DFT results

Crystal; Space group; Case; Functional; Remark; Result; observed
C18H4F4N4S4; P-1; at 2 GPa; r2SCAN+D3(BJ); -; hole mass (harmonic mean over directions) 0.552 m_e; -
RbBaTeF; P4/nmm; -; RS-DDH; -; computed smallest direct gap 3.131 eV; -
CdO; Fm-3m; +0.8% biaxial strain in the (001) plane; r2SCAN; -; "density 8.023 g/cm³; mean distance to the nearest neighbour 2.344 Å; shortest distance from O to its first shell of neighbours 2.344 Å; longest distance from O to its first shell of neighbours 2.381 Å; strain normal to the (001) plane -0.775 %"; unstrained CdO (rock-salt, Fm-3m): density = 8.15 g/cm³
HfCr6Ge6; P6/mmm; -; PBE; -; volume 14.0 Å³ per atom; -
Ca2Co2N3; C2/m; -; PBEsol+DMFT; -; "largest lasting moment of a d shell in the paramagnet 0.499 μB; largest instantaneous moment of a d shell 1.674 μB; mass enhancement of the quasiparticles 1.589"; -
SrCuMnGe2; I-4m2; -; TM; -; formation energy -0.37 eV per atom; -
Fe13Co2; C2/m; -; r2SCAN; -; formation energy -0.07 eV per atom; -
L12 FePt3; Pm-3m; +0.8% uniaxial strain along [111]; mBEEF; not the ground state; "density of states within about 0.2 eV of the Fermi level 0.836 states/eV per atom; mean Fermi velocity 4.120 10⁵ m/s; spin polarisation near the Fermi level -21.19 %; largest spin moment on one atom 3.497 μB; energy relative to the unstrained cell 0.821 meV/atom; uniaxial stress, positive in tension 2.392 GPa"; unstrained FePt3 (Pm-3m): ordered moment = 3.3 μB (for Fe, neutron diffraction)
MnCoPd2Ni8; I4mm; -; r2SCAN; -; "density of states within about 0.4 eV of the Fermi level 0.948 states/eV per atom; spin polarisation near the Fermi level -66.19 %; largest spin moment on one atom 3.739 μB"; -
CrRuFeGa; F-43m; -; PET-OMat-S (machine-learned potential); -; bulk modulus 193 GPa; -
TaTi3O8; R-3; -; PBEsol; -; volume 9.8 Å³ per atom; -
C6H2F4; P21/c; at 2 GPa; HSE06+D3(BJ); -; lowest optical phonon at the zone centre (negative if imaginary) 40.70 cm⁻¹; -
Mn7Pd9; I4/mmm; -; MS0; -; "density of states within about 0.4 eV of the Fermi level 0.335 states/eV per atom; spin polarisation near the Fermi level 7.67 %; largest spin moment on one atom 4.194 μB"; -
MgZrCu; P4/nmm; -; PBEsol+SOC; -; density of states within about 0.2 eV of the Fermi level 0.462 states/eV per atom; -
SrIn; R-3m; started as CuPt type; LDA; doubtful: it includes the strain energy of another functional's geometry; energy relative to the R-3m structure 136.5 meV/atom; -
Ti2Au2AlIn; P-4m2; -; HSE06; -; formation energy -0.38 eV per atom; -